Simulation summary

Mo2SSe3 (space group P3m1, #156)
functional: PBE+D3(BJ)
hole mass (harmonic mean over directions): 0.887 m_e

W4MoN5 (space group P-6m2), +3% uniaxial strain along [0001]
functional: PBEsol
lattice constant a: 2.822 Å
lattice constant c: 14.79 Å
density: 14.68 g/cm³
mean distance to the nearest neighbour: 2.186 Å
shortest distance from N to its first shell of neighbours: 2.153 Å
longest distance from N to its first shell of neighbours: 2.243 Å

LaPd2 (space group P6/mmm, #191), -2% biaxial strain parallel to (0001)
functional: PBEsol
volume: 21 Å³ per atom

monoclinic AlNbO4 (space group C2/m), +2.4% uniaxial strain along [100], other dimensions held
functional: PBEsol
energy relative to the unstrained cell: 5.477 meV/atom
uniaxial stress, positive in tension: 6.543 GPa

Ru11Ir (space group Pmm2, #25)
functional: SevenNet-l3i5 (machine-learned potential)
bulk modulus: 318 GPa

ThCoGa4 (space group Cmcm), -1.5% uniaxial strain along [001]
functional: r2SCAN
volume: 18 Å³ per atom

WMoSe4, nanosheet, biaxial in-plane strain ε = +4%
functional: PBE
electron affinity: 4.3 eV

PtPdAu6 (space group P4/mmm, #123)
functional: EAM (force field)
shear modulus (Hill average): 32.39 GPa
Young's modulus (Hill average): 91.53 GPa
elastic constant C11: 199.1 GPa
elastic constant C12: 163.3 GPa
elastic constant C13: 162.9 GPa
elastic constant C33: 198.5 GPa

PtBi2 (space group P31m), -2% biaxial strain in the (0001) plane
functional: PBE
density of states within about 0.2 eV of the Fermi level: 0.357 states/eV per atom
mean in-plane stress, positive in tension: -2.075 GPa

GeSi3O8 (space group Immm), +1.5% biaxial strain in the (001) plane
functional: PBEsol
energy relative to the unstrained cell: 8.782 meV/atom
mean in-plane stress, positive in tension: 11.16 GPa

CsNaF2 (space group R-3m, #166), +1.5% (0001) biaxial strain, out-of-plane dimension fixed
functional: PBE
mean electron mass: 0.45 electron masses

CsRb4Fe3O6 (space group I-42d, #122)
functional: PBE+U
largest spin moment on one atom: 4.120 μB

YScAl2N4 (space group P2/m, #10)
functional: GW (G0W0@PBE)
calculated band gap: 1.5 eV

carborundum (SiC) (space group P-6m2, #187)
functional: r2SCAN+D4
volume: 9 Å³ per atom
experimental value: SiC (R3m): volume = 10.33 Å³/atom (diffraction)

ThPd (space group Pnma, #62), +1% biaxial strain parallel to (001)
functional: r2SCAN
density of states within about 0.2 eV of the Fermi level: 0.817 states/eV per atom
energy relative to the unstrained cell: 1.063 meV/atom
mean in-plane stress, positive in tension: 0.642 GPa

NbMoCN (space group P3m1, #156)
functional: MACE-MPA-0 (machine-learned potential)
remark: without LO-TO splitting
top optical phonon: 555 cm⁻¹

Zr3Si3N8 (space group R-3m, #166)
functional: PBE
mean electron mass: 0.52 electron masses

Cs2AgAlF6 (space group Fm-3m)
functional: PBEsol
remark: without LO-TO splitting
top optical phonon: 524 cm⁻¹

MoReS4 (space group P-6m2, #187), at 2 GPa
functional: rSCAN
net moment: 0.1 μB per atom

Zn4S3Se (space group P3m1, #156), strained +1.2% in shear between [0001] and [1-100]
functional: PBE
energy relative to the unstrained cell: 0.254 meV/atom
shear stress: 0.324 GPa

B20 cobalt monosilicide (space group P213, #198), +0.8% biaxial strain parallel to (111)
functional: B3LYP
calculated smallest direct gap: 0.602 eV

La4S5O (space group Cm, #8)
functional: SevenNet-0+D3(BJ) (machine-learned potential)
volume: 25 Å³ per atom

Ga2S2Se (space group Imm2, #44)
functional: PET-MAD-S 1.6 (machine-learned potential)
remark: without LO-TO splitting
top optical phonon: 332 cm⁻¹

NbWAl (space group P-6m2, #187)
functional: r2SCAN
remark: without LO-TO splitting
top optical phonon: 263 cm⁻¹

Al4SbAs3 (space group P3m1)
functional: RPBE+D3
lowest optical phonon at the zone centre (negative if imaginary): 45.70 cm⁻¹

NbAg (space group Pmma, #51)
functional: PBEsol
density of states within about 0.2 eV of the Fermi level: 0.595 states/eV per atom
mean Fermi velocity: 4.760 10⁵ m/s

Hf3ZrSe8, nanosheet, uniaxial strain of +3% parallel to the shortest primitive vector
functional: HSE03
electron affinity: 4.9 eV

NaTa3O8 (space group Pmmn, #59), ε_[010] = -2.4%, uniaxial
functional: PBEsol
mean electron mass: 1.07 electron masses

vacancy-ordered double perovskite cesium hexachlorostannate(IV) (space group Fm-3m, #225)
functional: PET-OMAD-S (machine-learned potential)
volume: 31 Å³ per atom
experimental value: volume = 30.78 Å³/atom (diffraction)

CoIrTi2CuAl5 (space group Pm, #6)
functional: PBEsol
energy of formation: -0.5 eV per atom

spinel CoCr2O4 (space group Fd-3m), -2.4% biaxial strain in the (001) plane
functional: PBEsol
density: 5.374 g/cm³
mean distance to the nearest neighbour: 1.952 Å
shortest distance from Co to its first shell of neighbours: 1.944 Å
longest distance from Co to its first shell of neighbours: 1.944 Å
strain normal to the (001) plane: 2.818 %
experimental value: unstrained CoCr2O4 (cubic, Fd-3m): density = 5.14 g/cm³

SiGe (space group Pmma, #51), +2.4% biaxial strain parallel to (100)
functional: MACE-MPA-0 (machine-learned potential)
lowest optical phonon at the zone centre (negative if imaginary): 105.2 cm⁻¹